Simulation summary

crystal  symmetry  case  theory  remark  volume [A^3/atom]  observed
cesium nitrate  No. 144  -  PET-OMATPES (a learned potential that was trained on r²SCAN), at its own relaxed structure and not DFT's  -  17.5  volume 18.00 Å³/atom (diffraction)
1T-tin diselenide  No. 164  -  DFT (r2SCAN)  -  27.8  volume 25.64 Å³/atom (diffraction)
aluminum  -  -  B3LYP  -  16.8  volume 16.60 Å³/atom (diffraction)
B2 RuTi  No. 221  -  r²SCAN+D3  -  14.2  volume 14.47 Å³/atom (diffraction)
SnGaKSe₄  No. 23  -  revPBE+D3  -  29.5  -
B11 AgTi  -  -  rVV10  -  17.7  AgTi (P4/mmm): volume 17.17 Å³/atom (diffraction)
KI  Fm-3m  -  DFT (r2SCAN)  -  44.7  volume 44.09 Å³/atom (diffraction)
Heusler FeCo₂Si  -  -  DFT (r2SCAN)  -  10.9  -
Ba5Ta4O15  P-3m1  -  DFT (r2SCAN)  -  14.4  volume 14.23 Å³/atom (diffraction)
eta-Sn₄Au  No. 68  -  vdW-DF2  -  30.4  Sn4Au (Aea2): volume 24.84 Å³/atom (diffraction)
cubic CsPbCl3  Pm-3m  on the r2SCAN+rVV10 structure  AFQMC  in a supercell of 5 atoms, carried to the infinite crystal by the RPA  35.1  volume 35.22 Å³/atom (diffraction)
Bi₃O₄Cl  No. 15  -  revPBE  -  21.1  volume 18.66 Å³/atom (293 K, diffraction)